Simulation summary

formula & symmetry & system & functional & remark & result & experimental value \\
\hline
rocksalt burnt lime & #225 & (001) in-plane biaxial strain of +1% & PBE & - & calculated band gap 3.59 eV & unstrained CaO (NaCl type, Fm-3m): band gap = 7.0 eV (approximate value) \\
Ba2 O9 Sr1 Ti3 & #65 & - & PBE & - & V/N 12.9 Å³ per atom & - \\
C2 Ti1 W1 & #156 & - & PBEsol & - & ΔE$_{f}$ 0.10 eV atom⁻¹ & - \\
La1 Mn1 Zn2 & #123 & - & r2SCAN & - & V/N 19.7 Å³ per atom & - \\
Al1 Ga1 In2 Se6 & #8 & - & MACE-MPA-0 (machine-learned potential) & - & shear modulus (VRH average) 7.04 GPa; E$_{Hill}$ 18.25 GPa; Voigt-Reuss-Hill Poisson ratio ν$_{VRH}$ 0.296; longitudinal wave velocity of the polycrystalline aggregate 2.327 km/s; isotropic aggregate V$_{S}$ 1.252 km/s; θ$_{D}$ from the mean sound velocity 134.6 K & - \\
cubic perovskite potassium trifluoromanganate & #221 & - & HSEsol & - & calculated band gap 4.93 eV & - \\
V4 Zn5 & #139 & - & PET-MAD-S 1.6 (machine-learned potential) & - & ΔE$_{f}$ -0.08 eV atom⁻¹ & - \\
Mg1 O4 Sc1 Y1 & #39 & at p = 12 GPa & PBE & doubtful & harmonic mean of the directional hole effective masses 2.615 m_e & - \\
B2 AgLa & - & (001) in-plane biaxial strain of +1% & PET-MAD-S 1.6 (machine-learned potential) & - & V/N 27.4 Å³ per atom & unstrained AgLa (Pm-3m): volume = 26.58 Å³/atom (diffraction) \\
magnetite (triiron tetraoxide) & - & (001) in-plane biaxial strain of -2.4% & PBE & not the ground state & spin polarization P close to the Fermi level -28.22 %; maximum local spin moment 3.779 μB; mean in-plane normal stress in the tension-positive convention -2.154 GPa & unstrained Fe3O4 (Fd-3m): ordered moment = 3.6 μB (single crystal, for Fe, 298 K, B (octahedral) site, possibly 1.2% Ti, room temperature uncertain) \\
WMoSTe3 & P3m1 & - & rev-vdW-DF2 & - & V/N 23.3 Å³ per atom & - \\
monoclinic hafnium(IV) oxide & - & (001) in-plane biaxial strain of -1.2% & PET-MAD-S 1.6 (machine-learned potential) & - & E$_{strained}$ − E$_{unstrained}$ 4.364 meV/atom; mean in-plane normal stress in the tension-positive convention -5.035 GPa & - \\
CdIn2Se2Te2 & C2 & +3% uniaxial strain along [100], other dimensions held & PBE & - & harmonic mean of the directional hole effective masses 0.232 m_e; E$_{strained}$ − E$_{unstrained}$ 4.183 meV/atom; σ (uniaxial, tension positive) 1.442 GPa & - \\
In3AuP4 & Pmmm & - & GFN1-xTB (tight binding) & doubtful: it relaxed to a cell whose proportions differ from the given one's by over 8% & lowest ω$_{opt}$(Γ) (< 0 if imaginary) -175.6 cm^-1 & - \\
Ga1 O3 Sc1 & #155 & - & r2SCAN & - & V/N 10.7 Å³ per atom & - \\
Co3 Pd1 Pt3 & #146 & - & EAM (force field) & - & V/N 13.2 Å³ per atom & - \\
As5 Sc1 V3 & #189 & at p = 6 GPa & PBEsol & - & dilatation ΔV/V -7.327 % & - \\
Ga1 In3 S4 & #8 & - & HSE06@PBE & - & calculated minimum direct band gap 1.560 eV & - \\
TaPtTe4 & P2/m & - & LAK & doubtful: it includes the strain energy of another functional's geometry & ΔE$_{f}$ -0.17 eV atom⁻¹ & - \\
CdMnSeTe & Cm & +0.75% uniaxial strain along [100] & r2SCAN & - & magnetization M 0.00 μB/atom & - \\
Mo1 O5 W1 & #107 & at p = 8 GPa & PBE & - & V/N 16.9 Å³ per atom & - \\
Ge1 Li4 Se6 Si1 & #8 & lattice fixed to that of Li$_{4}$GeSiS$_{6}$ & HSEsol & - & calculated band gap 2.27 eV & - \\
Al1 As2 B3 N2 & #25 & - & PBE0@PBE & - & calculated band gap 1.44 eV & - \\
Mo2 Se8 V1 W1 & #187 & (0001) in-plane biaxial strain of +1.5% & PBE+D3(BJ) & - & V/N 20.1 Å³ per atom & - \\